First-principles data

Compound, Symmetry, Method, Result, lab value
Zr3Cu4SiGe, #174, PET-OMAD-S (machine-learned potential), elastic constant C44 101.0 GPa; Poisson's ratio (Hill average) 0.277; longitudinal speed of sound in a polycrystal 5.500 km/s; transverse speed of sound in a polycrystal 3.053 km/s; elastic Debye temperature 408.0 K, -
BaRuGeO6, #149, SevenNet-l3i5 (machine-learned potential), elastic constant C44 29.95 GPa; Poisson's ratio (Hill average) 0.332; longitudinal speed of sound in a polycrystal 4.946 km/s; transverse speed of sound in a polycrystal 2.479 km/s; elastic Debye temperature 337.2 K, -
Zn5HgS4Se2, P3m1, Stillinger-Weber (force field), elastic constant C44 27.14 GPa; Poisson's ratio (Hill average) 0.338; longitudinal speed of sound in a polycrystal 4.821 km/s; transverse speed of sound in a polycrystal 2.385 km/s; elastic Debye temperature 285.9 K, -
Ti2ScN, #166, MACE-MPA-0 (machine-learned potential), elastic constant C44 18.90 GPa; Poisson's ratio (Hill average) 0.325; longitudinal speed of sound in a polycrystal 6.673 km/s; transverse speed of sound in a polycrystal 3.397 km/s; elastic Debye temperature 459.4 K, -
CdS, P42/mnm, PET-OMat-S (machine-learned potential), elastic constant C44 13.59 GPa; Poisson's ratio (Hill average) 0.377, CdS (P63mc): Poisson's ratio 0.364 (isotropic average of measured elastic constants)
K2InBiCl6, #146, MACE-MPA-0 (machine-learned potential), elastic constant C44 7.41 GPa; Poisson's ratio (Hill average) 0.356; longitudinal speed of sound in a polycrystal 2.816 km/s; transverse speed of sound in a polycrystal 1.332 km/s; elastic Debye temperature 135.0 K, -
ordered In0.5Ga0.5Sb, #156, PET-OMat-S (machine-learned potential), elastic constant C44 17.87 GPa; Poisson's ratio (Hill average) 0.271; Vickers hardness (empirical estimate) 3.165 GPa; longitudinal speed of sound in a polycrystal 3.541 km/s; transverse speed of sound in a polycrystal 1.984 km/s; elastic Debye temperature 204.2 K, -
MgRu4Ga3, #166, PET-OMat-S (machine-learned potential), elastic constant C44 56.19 GPa; Poisson's ratio (Hill average) 0.318; longitudinal speed of sound in a polycrystal 5.299 km/s; transverse speed of sound in a polycrystal 2.735 km/s; elastic Debye temperature 376.2 K, -